Simulation summary

Task: estimate the LAK result for Ta2O5 (space group I4/mmm).
Answer: calculated minimum direct band gap 2.336 eV
Experiment gives Ta2O5 (Amm2) a band gap of 4.0 eV (powder, diffuse reflectance).